Calculated properties

| compound | space group | case | lab value | theory | remark | result |
|---|---|---|---|---|---|---|
| TaZr2C2N | P3m1 | - | - | PBEsol | - | mass density 9.355 g/cm^3; mean nearest-neighbor separation 2.250 Å; unit-cell edge length a 3.230 Å; unit-cell parameter c 7.885 Å; average distance from the Ta site to its 6 nearest neighbors 2.226 Å |
| Sc-Cd compound ScCd2 | P6/mmm, no. 191 | 3 GPa | - | WC | - | calculated energy gap 0.00 eV |
| Ta2O5 | Cmmm | at 7.5 GPa | Ta2O5 (Amm2) at ambient pressure: band gap = 4.0 eV (powder, diffuse reflectance) | HSE06@PBE | - | calculated minimum direct band gap 4.631 eV |
| rock-salt zinc(II) sulfide | Fm-3m, no. 225 | - | ZnS (8-layer polytype, P63mc): volume = 19.71 Å³/atom (diffraction) | PBEsol | - | volume 15.8 Å³ per atom |
| Ta-Mo-Co compound TaMoCo4 | F-43m, no. 216 | - | - | EAM (force field) | - | B0 182 GPa |
| Co-Hg-Sn compound Co6HgSn | R-3m, no. 166 | - | - | SevenNet-l3i5 (machine-learned potential) | - | elastic tensor component C11 269.4 GPa; elastic tensor component C12 166.9 GPa; elastic tensor component C13 136.4 GPa; elastic tensor component C33 319.1 GPa; elastic tensor component C44 24.93 GPa |
| ZrTaNbVC4 | R3m | - | - | PBEsol | - | volume 10.8 Å³ per atom |
| scandium gallium nitride (Sc3GaN4) | R-3m, no. 166 | under biaxial strain of -3.6% in the (0001) plane, other dimensions fixed | - | PBEsol | - | E(ε) − E(0) 52.85 meV per atom; avg. in-plane stress (+ = tension) -23.35 GPa |
| LuNi2 Laves phase | Fd-3m, no. 227 | under uniaxial strain of +1.6% in the [001] direction, other dimensions fixed | - | PBE | - | mean nearest-neighbor separation 2.650 Å; distance from lutetium to the closest atom in its first coordination shell 2.941 Å; longest Lu–neighbour distance in the first coordination sphere 3.084 Å |
| tin tungsten oxide (SnWO5) | Pm, no. 6 | - | - | LAK | doubtful | hole effective mass (harmonic mean over directions) 2.198 m_e |
| WMoS3Te | P21/m | - | - | r2SCAN+rVV10 | without LO-TO splitting | highest phonon wavenumber at q = 0 (without LO–TO splitting) 434 cm^-1 |
| In2 S1 Se1 Te1 | - | atomically thin sheet | - | PBE | - | mean nearest-neighbor separation 2.740 Å; thickness between the outermost atoms 6.729 Å; unit-cell edge length a 4.028 Å; average distance from the In site to the atoms in its nearest-neighbour shell 2.807 Å |